At the GGA-PBEsol level, a Cu-on-Au substitution (5-fold site) in YAu2Al4Si (P4/nmm, no. 129) (substitution level 1/8) shows a substitution energy of 0.77 eV.
At the LDA level, Be2Ru(10-10) (P63/mmc, no. 194) (film 7.5 angstroms in thickness) shows a work function of 4.89 eV.
According to SOGGA, a nanosheet of NbSn2S6 has a density of states within about 0.4 eV of the Fermi level of 0.239 states/eV per atom.
At the r²SCAN level, AgCNTe (Pnnm, no. 58) shows a formation energy of 0.34 eV per atom.
At the SCAN level, InLaGa (P-62m) (remark: doubtful: it includes the strain energy of another functional's geometry) shows a formation energy of -0.70 eV per atom.
According to r²SCAN, N substituting for C (6-fold site) in Cr3C2 (Cmcm) (1 in 12) has a substitution energy of -0.90 eV.
According to HSE06+D3(BJ), a nanosheet of Hf3Ti2S5Se5 (Cm, no. 8) (2 layers thick) has a calculated smallest direct gap of 0.818 eV.
At the LDA level, ZnSnBi2(110) (I-42d, no. 122) (film 6.9 angstroms in thickness) shows a work function of 4.61 eV.
At the GGA-PBEsol level, a (10-10) surface slab of Nb2CoAl3 (approximately 13 Å thick, indexed in the unit cell of the ordered structure) shows a lattice constant a of 5.114 Å, a lattice constant b of 7.687 Å, a mean distance to the nearest neighbour of 2.546 Å and a height between the outermost atoms of 11.95 Å.
According to GGA-PBEsol, neutral Co on the Al site in MnCo2Al (P4/mmm, no. 123) (32-atom cell, chemical potentials of the pure elements) has a formation energy of 1.80 eV.
According to r²SCAN, a (11-20) surface slab of CTa2 (ca. 8 Å thick) has a density of states within about 0.2 eV of the Fermi level of 0.574 states/eV per atom.
According to GGA-PBEsol, neutral Ru on the Zr site (14-fold site) in Zr6RuTe2 (P31m, no. 157) (27-atom cell, chemical potentials of the pure elements) has a formation energy of 1.45 eV.
At the HSE level, AuAg8 (I4/mmm) (remark: doubtful: it includes the strain energy of another functional's geometry) shows a formation energy of -0.02 eV per atom.
At the SevenNet-0 (machine-learned potential) level, YTaN2O (Pmc21, no. 26) shows a formation energy of -2.00 eV per atom.
At the HSE level, ZnO(100) (Pnma, no. 62) (film 8.5 angstroms in thickness) shows a surface energy of 0.69 J/m².
According to HSE12, Pt3Ni(110) (Pmmm, no. 47) (film 4.4 angstroms in thickness) (remark: doubtful) has a work function of 5.36 eV.
According to HSE, a Hf-on-Ta substitution (7-fold site) in Ta3B4 (Immm, no. 71) (substitution level 1/15) has a density of states within about 0.4 eV of the Fermi level of 0.219 states/eV per atom.
At the r2SCAN+rVV10 level, Sn substituting for Bi in YZrBi (I4/mmm) (1 in 10) shows a substitution energy of 0.00 eV.
According to optB88-vdW, Re substituting for Mn in Mn2Al (I4/mmm) (1 in 18) has a density of states within about 0.4 eV of the Fermi level of 0.818 states/eV per atom.
At the PET-MAD-S 1.6 (machine-learned potential) level, a neutral vacant Ag site (site 3 of 3) in La4PdAg3 (Pmm2, no. 25) (32-atom cell, chemical potentials of the pure elements) shows a formation energy of 1.12 eV.
At the r²SCAN level, Sc substituting for Ca in K2NiF4-type Ca2SiO4 (I4/mmm) (1 in 18) shows a net spin moment of the cell of 1 μB and a largest spin moment on one atom of 0.531 μB.
At the LDA level, a sheet of Ta3Te2 (I4/mmm) (2 layers) shows a density of states within about 0.2 eV of the Fermi level of 0.472 states/eV per atom.
At the GGA-PBEsol level, CaMg4Au2(001) (P42/mnm, no. 136) (film 8.9 angstroms in thickness) shows a surface energy of 0.92 J/m².
According to HSE, K3H2F (Immm) has a calculated band gap of 4.86 eV.
In experiments on Co3PdN (Pm-3m), a = 3.806 Å (film, synchrotron X-ray diffraction). At the r²SCAN level, Co3PdN (Pm-3m, no. 221) shows a lattice constant a of 3.790 Å.
According to PET-MAD-S 1.6 (machine-learned potential), SrAu3Sn2(110) (C2/m, no. 12) (film 9.2 angstroms in thickness) has a surface energy of 0.65 J/m².
At the HSE level, MgLaAg2 (P63/mmc, no. 194) shows a density of states within about 0.2 eV of the Fermi level of 0.663 states/eV per atom.
At the r²SCAN level, Au substituting for Pd (site 1 of 4) in LaHf2Pd9 (P4/mmm) (1 in 18) shows a substitution energy of 0.76 eV.
At the mBEEF level, a neutral vacant In site (site 3 of 6) in In2NP (Cm, no. 8) (36-atom cell, chemical potentials of the pure elements) (remark: doubtful: it includes the strain energy of another functional's geometry) shows a formation energy of 4.75 eV.
At the GGA-PBEsol level, a Ru-on-Ga substitution in delafossite CuGaO2 (14.3% Ru substitution) shows a net spin moment of the cell of 1 μB and a largest spin moment on one atom of 0.756 μB.
According to MACE-MPA-0 (machine-learned potential), Nb5V3Pd (Imm2, no. 44) has a volume of 16.3 Å³ per atom.
At the HSEsol level, WMo2Ge6(010) (Immm, no. 71) (film 8.2 angstroms in thickness) shows a density of states within about 0.2 eV of the Fermi level of 0.429 states/eV per atom.